Simulation summary

molybdenum(IV) telluride (MoTe2), sheet by RPBE -> lowest Γ-point phonon frequency excluding acoustic modes (imaginary reported as negative) 112.2 cm^-1
lithium aluminum tetrabromide (LiAlBr4), sheet by DFT-PBE -> E_f -1.34 eV/atom
Pb2ZrSnSe6 (Cm) by DFT-PBE (remark: doubtful: it relaxed to a cell whose proportions differ from the given one's by over 8%) -> atomic volume 35.5 Å3/atom
GaNbO4 (Cmmm) by PET-OMat-S (machine-learned potential) -> atomic volume 11.4 Å3/atom [measured: GaNbO4 (C2): volume 12.59 Å³/atom (diffraction)]
ordered AlTe0.5Se0.5 (P63mc) by r2SCAN+D3(BJ) -> lowest Γ-point phonon frequency excluding acoustic modes (imaginary reported as negative) 18.36 cm^-1
ordered In0.5Al0.5Sb (P3m1), +2% [11-20] uniaxial strain by DFT-r2SCAN -> atomic volume 32.6 Å3/atom
ScSbO3 (R3m) by DFT-r2SCAN -> mass density 4.800 g/cm³, average nearest-neighbor distance 2.013 Å, cell parameter a 5.867 Å, length of lattice vector c 7.476 Å, average Sb-site bond length (6 nearest neighbors) 2.552 Å
Ba2MnCdO4 (P4/mmm), ε_biax = +2.4% in the (001) plane by optB86b-vdW+U -> electronic density of states near the Fermi level (within about 0.4 eV) 0.145 states/eV per atom, largest local spin magnetic moment μ_spin 3.111 Bohr magnetons
Ga3Al2Sb5 (Imm2) by DFT-PBEsol -> reciprocal of the direction-averaged inverse hole effective mass 0.081 m0
Nb2TiC3 (P-3m1) by DFT-PBE -> E_f -0.74 eV/atom
K2MgCrF6 (I4/mmm), under 10 GPa pressure by PBE0 -> largest local spin magnetic moment μ_spin 3.749 Bohr magnetons
Co5Pd3 (C2/m), ε = -4.5% along [010], all other strain components zero by DFT-PBEsol -> electronic density of states near the Fermi level (within about 0.2 eV) 0.979 states/eV per atom, spin polarization near E_F -71.19 %, largest local spin magnetic moment μ_spin 1.814 Bohr magnetons, uniaxial tensile stress (negative in compression) -22.07 GPa
KFe2BiAs (I4mm) by MACE-MPA-0 (machine-learned potential) (remark: without LO-TO splitting) -> highest optical phonon frequency at Γ 230 cm^-1
ordered CuIn0.75Ga0.25O2 (P2/m), ε = +3% along [100], all other strain components zero by DFT-HSE06 -> computed minimum direct band gap 1.829 eV
NbTi3O8 (P2/m) by vdW-DF-cx -> atomic volume 10.8 Å3/atom
rhombohedral germanium(II) selenide (R3m) by HSE06+SOC -> computed electronic band gap 0.71 eV [measured: GeSe (orthorhombic, Pnma): band gap 1.1 eV (indirect)]
cubic perovskite barium zirconium oxide, relaxed from P4mm by DFT-PBEsol -> atomic volume 14.6 Å3/atom [measured: volume 14.73 Å³/atom (diffraction)]
lanthanum vanadium trioxide (LaVO3) (Pm-3m) by DFT-PBEsol -> mass density 6.981 g/cm³, average nearest-neighbor distance 2.078 Å, cell parameter a 3.839 Å, average La-site bond length (12 nearest neighbors) 2.715 Å [measured: a = 3.91 Å (diffraction)]
Al4C2Ge (R3m) by DFT-PBE -> atomic volume 14.6 Å3/atom
tausonite (strontium titanium trioxide), ε_biax = +1% in the (001) plane by DFT-r2SCAN -> effective mass of electrons 0.62 m0 [measured: SrTiO3 (Pm-3m): electron mass 1.8 mₑ (roughly, a density-of-states mass, at light doping, below 9 K, from the electronic specific heat, on Nb-doped single crystals)]
Au2In3Sn (R3m), +1.5% [1-100] uniaxial strain by DFT-PBEsol -> average transverse strain -0.551 %
ZrCu2Al (Fm-3m), at the lattice parameters of ZrCu2Cd by DFT-PBEsol -> electronic density of states near the Fermi level (within about 0.2 eV) 0.325 states/eV per atom, mean Fermi speed 7.065 10⁵ m/s
β-iron monoboride (Pnma), spin-paired calculation by revPBE -> atomic volume 7.9 Å3/atom [measured: FeB (Pnma): volume 8.23 Å³/atom (300 K, diffraction)]
anatase titanium(IV) oxide (I41/amd), ε_biax = -2% in the (001) plane by r2SCAN+D3(BJ) (remark: without LO-TO splitting) -> highest optical phonon frequency at Γ 684 cm^-1 [measured: unstrained TiO2 (anatase, I41/amd): highest zone-centre phonon 639 cm⁻¹ (powder, Raman)]
ordered In0.5Ga0.5S (P3m1) by DFT (LDA) -> effective mass of electrons 0.14 m0
ordered ZnS0.5Se0.5 (P-4m2), ε_biax = +3% in the (001) plane by HSE06@PBE -> computed electronic band gap 2.32 eV
TaRuN2 (P-6m2) by DFT-PBE -> E_f -0.26 eV/atom
Li2TaAsO6 (R-3) by LDA+U -> reciprocal of the direction-averaged inverse hole effective mass 2.198 m0
BaPbHf2O6 (Pmm2) by MACE-MPA-0 (machine-learned potential) (remark: without LO-TO splitting) -> highest optical phonon frequency at Γ 710 cm^-1
HfSi5N8 (I-4) by PBE0@PBE -> computed minimum direct band gap 5.433 eV
ordered Sn0.3Ge0.6Si0.1 (R3m), ε_biax = +0.5% in the (0001) plane by DFT-PBEsol -> out-of-plane strain ε_⊥ for the (0001) orientation -0.228 %
Mg2TiSnO6 (R3) by MACE-MPA-0 (machine-learned potential) -> lowest Γ-point phonon frequency excluding acoustic modes (imaginary reported as negative) 170.7 cm^-1